[r²SCAN] Ba2Zn2SiGa [P-6m2, No. 187]: basal-plane ρ_e-ph at room temperature = 46.57 μΩ-cm, ρ_c (phonon-limited, 300 K) = 836.8 μΩ-cm, total EPC strength λ = 0.466, electron MFP at room temperature = 3.826 nm
[r²SCAN] MoAu3 intermetallic [P63/mmc, No. 194], in the unit cell of MoIr3: basal-plane ρ_e-ph at room temperature = 34.38 μΩ-cm, ρ_c (phonon-limited, 300 K) = 46.21 μΩ-cm, total EPC strength λ = 0.389, electron MFP at room temperature = 3.958 nm
[PBEsol] Sr2Ir3Au intermetallic [R-3m, No. 166] (remark: doubtful): basal-plane ρ_e-ph at room temperature = 117.5 μΩ-cm, ρ_c (phonon-limited, 300 K) = 203.2 μΩ-cm, total EPC strength λ = 1.346, electron MFP at room temperature = 1.404 nm
[PBEsol] hcp Cu [P63/mmc]: basal-plane ρ_e-ph at room temperature = 2.221 μΩ-cm, ρ_c (phonon-limited, 300 K) = 1.985 μΩ-cm, total EPC strength λ = 0.155, electron MFP at room temperature = 33.05 nm [measured: Cu (Fm-3m): resistivity 1.72 μΩ cm (OFHC copper), resistivity 1.673 μΩ cm (293 K), electron–phonon coupling constant 0.13 (average over Fermi surface)]
[PBEsol] nickel boride (NiB) [P63/mmc, No. 194]: basal-plane ρ_e-ph at room temperature = 15.53 μΩ-cm, ρ_c (phonon-limited, 300 K) = 17.33 μΩ-cm, total EPC strength λ = 0.480, electron MFP at room temperature = 4.873 nm [measured: NiB (Cmcm): resistivity 50 μΩ cm (298 K), resistivity 50 μΩ cm (295 K)]
[PBEsol] ZrInGa2 intermetallic [I-4m2, No. 119], in the unit cell of ZrInAl2: basal-plane ρ_e-ph at room temperature = 13.23 μΩ-cm, ρ_c (phonon-limited, 300 K) = 13.77 μΩ-cm, total EPC strength λ = 0.254, electron MFP at room temperature = 12.73 nm
[r²SCAN] Sc4Al3 intermetallic [P6/mmm, No. 191]: basal-plane ρ_e-ph at room temperature = 42.90 μΩ-cm, ρ_c (phonon-limited, 300 K) = 57.67 μΩ-cm, total EPC strength λ = 0.792, electron MFP at room temperature = 2.575 nm
[PBEsol] HfPtAgCu intermetallic [I-4m2, No. 119], in the unit cell of HfPtPdCu: basal-plane ρ_e-ph at room temperature = 21.09 μΩ-cm, ρ_c (phonon-limited, 300 K) = 49.20 μΩ-cm, total EPC strength λ = 0.234, electron MFP at room temperature = 9.780 nm
[PBEsol] Ta3W5 intermetallic [P4/mmm, No. 123]: basal-plane ρ_e-ph at room temperature = 4.221 μΩ-cm, ρ_c (phonon-limited, 300 K) = 6.434 μΩ-cm, total EPC strength λ = 0.206, electron MFP at room temperature = 20.71 nm
[r²SCAN] Ti4IrPt intermetallic [P4/mmm, No. 123]: basal-plane ρ_e-ph at room temperature = 16.13 μΩ-cm, ρ_c (phonon-limited, 300 K) = 29.25 μΩ-cm, total EPC strength λ = 0.315, electron MFP at room temperature = 7.258 nm
[r²SCAN] Ca2Ir3Si [R-3m]: basal-plane ρ_e-ph at room temperature = 89.97 μΩ-cm, ρ_c (phonon-limited, 300 K) = 51.13 μΩ-cm, total EPC strength λ = 1.072, electron MFP at room temperature = 2.809 nm
[r²SCAN] BaAg2Al intermetallic [R-3m, No. 166]: basal-plane ρ_e-ph at room temperature = 13.62 μΩ-cm, ρ_c (phonon-limited, 300 K) = 149.6 μΩ-cm, total EPC strength λ = 0.454, electron MFP at room temperature = 7.886 nm
[PBEsol] La2Pt2SbP [P3m1, No. 156] (remark: doubtful): basal-plane ρ_e-ph at room temperature = 60.65 μΩ-cm, ρ_c (phonon-limited, 300 K) = 423.9 μΩ-cm, total EPC strength λ = 0.337, electron MFP at room temperature = 4.700 nm
[r²SCAN] LaV2Si2C [P4/mmm], on the lattice of LaMo2Si2C: basal-plane ρ_e-ph at room temperature = 65.77 μΩ-cm, ρ_c (phonon-limited, 300 K) = 59.45 μΩ-cm, total EPC strength λ = 0.317, electron MFP at room temperature = 4.972 nm
[r²SCAN] NbSn2 intermetallic [I4/mcm, No. 140]: basal-plane ρ_e-ph at room temperature = 45.20 μΩ-cm, ρ_c (phonon-limited, 300 K) = 31.76 μΩ-cm, total EPC strength λ = 0.991, electron MFP at room temperature = 4.275 nm
[r²SCAN] titanium gold carbide (Ti2AuC) [P63/mmc, No. 194]: basal-plane ρ_e-ph at room temperature = 55.52 μΩ-cm, ρ_c (phonon-limited, 300 K) = 47.66 μΩ-cm, total EPC strength λ = 0.777, electron MFP at room temperature = 2.966 nm
[r²SCAN] Sc4ZrCu [P4/mmm]: basal-plane ρ_e-ph at room temperature = 76.60 μΩ-cm, ρ_c (phonon-limited, 300 K) = 171.2 μΩ-cm, total EPC strength λ = 0.700, electron MFP at room temperature = 1.935 nm
[r²SCAN] IrNiCuAl3 [P4mm]: basal-plane ρ_e-ph at room temperature = 8.330 μΩ-cm, ρ_c (phonon-limited, 300 K) = 14.80 μΩ-cm, total EPC strength λ = 0.175, electron MFP at room temperature = 22.70 nm
[r²SCAN] strontium gold silicide (SrAu2Si2) [I4/mmm, No. 139], in the unit cell of SrCu2Si2: basal-plane ρ_e-ph at room temperature = 9.772 μΩ-cm, ρ_c (phonon-limited, 300 K) = 6.210 μΩ-cm, total EPC strength λ = 0.242, electron MFP at room temperature = 17.81 nm
[PBEsol] ScHfAl intermetallic [P4/nmm, No. 129], in the unit cell of ScHfSn: basal-plane ρ_e-ph at room temperature = 55.47 μΩ-cm, ρ_c (phonon-limited, 300 K) = 113.6 μΩ-cm, total EPC strength λ = 0.461, electron MFP at room temperature = 3.070 nm
[r²SCAN] La3P2S [P-3m1, No. 164]: basal-plane ρ_e-ph at room temperature = 20.64 μΩ-cm, ρ_c (phonon-limited, 300 K) = 25.92 μΩ-cm, total EPC strength λ = 0.222, electron MFP at room temperature = 11.86 nm
[r²SCAN] BaCuGe [P63/mmc]: basal-plane ρ_e-ph at room temperature = 22.43 μΩ-cm, ρ_c (phonon-limited, 300 K) = 114.9 μΩ-cm, total EPC strength λ = 0.450, electron MFP at room temperature = 5.052 nm
[r²SCAN] tantalum nickel silicide (TaNiSi) [F-43m, No. 216], under biaxial strain of -1% in the (001) plane (remark: doubtful): basal-plane ρ_e-ph at room temperature = 69.75 μΩ-cm, ρ_c (phonon-limited, 300 K) = 73.96 μΩ-cm, total EPC strength λ = 1.243, electron MFP at room temperature = 1.500 nm
[r²SCAN] zirconium germanide (ZrGe) [P63/mmc, No. 194]: basal-plane ρ_e-ph at room temperature = 19.26 μΩ-cm, ρ_c (phonon-limited, 300 K) = 14.04 μΩ-cm, total EPC strength λ = 0.111, electron MFP at room temperature = 25.68 nm [measured: ZrGe (Pnma): resistivity 61.8 μΩ cm (298 K)]